calcite-type scandium borate by HSE06 → calculated E_g^dir 6.30 eV
GaAs, doped with 10^20.44 cm⁻³ Zn, grown at 1000 °C with anion share 0.55 and 10^−1 bar of hydrogen, annealed at 550 °C by r²SCAN → log₁₀(p/cm⁻³) 20.44, acceptor binding energy 0.0222 eV, chemical potential excess over saturation -0.237 eV
NaNbB₂O₆ [Cc, No. 9] by r2SCAN → net magnetic moment μ 0.00 Bohr magnetons per atom
dimerized H₃CO–Si(O)(O)–Si–H surface strained by −1% by PBE → energy cost of strain and steric crowding 0.73 eV per dimer, IP 3.95 eV
germanium in Al₄₈N₄₈ by HSE (32% exact exchange) → energy relative to the unstrained binaries 0 meV per cation
La₅Ni₂Rh₃ [Immm, No. 71] by r²SCAN+rVV10 → ΔE_f -0.54 eV atom⁻¹
TiO(SO4) [C2/c] by r²SCAN+rVV10 → mean atomic volume 12.2 Å3/atom; vs observed: TiO(SO4) (Pnma): volume 12.95 Å³/atom (298 K, diffraction)
CaSiO3 [I4/mcm] by r2SCAN → net magnetic moment μ 0.00 Bohr magnetons per atom